Li3TaO4 [C2/m, no. 12], biaxial ε∥ = -1%, (001) plane by r2SCAN -> orientation-averaged phonon thermal conductivity at 300 K 7.841 W/(m·K), isotopically pure lattice thermal conductivity κ_pure at 300 K, averaged over x, y and z 7.867 W/(m·K)
ZrTaAlC [P-3m1, no. 164] by WC -> mean atomic volume 15.5 Å³/atom
TiCr5Se6 [P-31m] by r2SCAN (remark: doubtful) -> total magnetic moment per atom 1.50 μB/atom
AlB3P2As2 [P3m1, no. 156] by GFN1-xTB (tight binding) (remark: without LO-TO splitting) -> maximum zone-center phonon frequency (no LO-TO splitting) 724 cm-1
Ba3Mg2Cu2As4 [P-3m1] by PBEsol -> min. optical phonon freq. at Γ (imag. as negative) 47.30 cm-1
RuIrGa2 [P4/mmm, no. 123] by HSE06 (remark: doubtful: it includes the strain energy of another functional's geometry) -> E_f -0.60 eV per atom
CsRbAuCl [F-43m, no. 216] by PET-MAD-S 1.6+D3(BJ) (machine-learned potential) (remark: without LO-TO splitting) -> maximum zone-center phonon frequency (no LO-TO splitting) 97 cm-1
Li2AcAlTeSe2S [P1, no. 1] by r2SCAN -> calculated band gap Eg 2.45 eV
InAl4PAs4 [R3m], +1.5% uniaxial strain along [0001], other dimensions held by SevenNet-l3i5 (machine-learned potential) -> energy relative to the unstrained structure 1.933 meV per atom, uniaxial normal stress (compression negative) 1.687 GPa
InGaAlAs3 [P3m1, no. 156] by PET-MAD-S 1.6+D3(BJ) (machine-learned potential) -> min. optical phonon freq. at Γ (imag. as negative) 46.64 cm-1
SrC2N2Se2 [C2/c, no. 15] by PBEsol (remark: doubtful) -> hole effective mass (harmonic mean over directions) 1.670 m_0
CuGaAl [P4/nmm, no. 129] by r2SCAN -> e-ph resistivity at 300 K (I ∥ ab) 5.777 μΩ-cm, phonon contribution to the c-axis resistivity at 300 K 6.356 μΩ-cm, electron-phonon coupling constant λ 0.355, electron mean free path at 300 K 16.60 nm
CaInSnH [P3m1] by rSCAN -> mean atomic volume 23.0 Å³/atom
Ta2MoIr [P4/mmm], on the lattice of Ta2MoCo by r2SCAN -> mean distance to the closest neighbouring atom 2.708 Å, average distance from the Ir site to its 8 nearest neighbors 2.727 Å
Hf3N4 [R-3m, no. 166] by r²SCAN+SOC -> mean atomic volume 12.0 Å³/atom [observed: Hf3N4 (I-43d): volume 10.75 Å³/atom (diffraction)]
SrTi2Pt2 [I4/mmm] by PET-OMat-S (machine-learned potential) -> E_f -0.77 eV per atom
TlRbSe [F-43m], on the lattice of CsRbSe by r2SCAN -> calculated minimum direct band gap 1.904 eV
NbNi2 [Cmcm, no. 63] by HSE06 (remark: doubtful) -> mean atomic volume 12.9 Å³/atom
Sc4GaAl3N8 [R3m, no. 160] by r²SCAN+D3(BJ) -> effective mass of electrons 0.41 m_0
Mo2SnPb3 [Fmm2] by PBEsol -> mean atomic volume 21.7 Å³/atom
CrFe2Pd2 [Fmmm, no. 69] by rMS-RPBEl (remark: doubtful) -> density of states within about 0.4 eV of the Fermi energy 0.786 states/eV per atom, near-EF spin polarization -31.01 %, maximum spin magnetic moment on a single atom 3.018 Bohr magnetons
Zr3Li3Cu2 [P-62m] by PBEsol -> E_f 0.13 eV per atom
WNi2 [Immm], on the lattice of WPt2 by OFR2 -> density of states within about 0.2 eV of the Fermi energy 0.813 states/eV per atom, average vF 3.382 10⁵ m/s
Pd2P [Fm-3m, no. 225] by OFR2 -> calculated band gap Eg 0.00 eV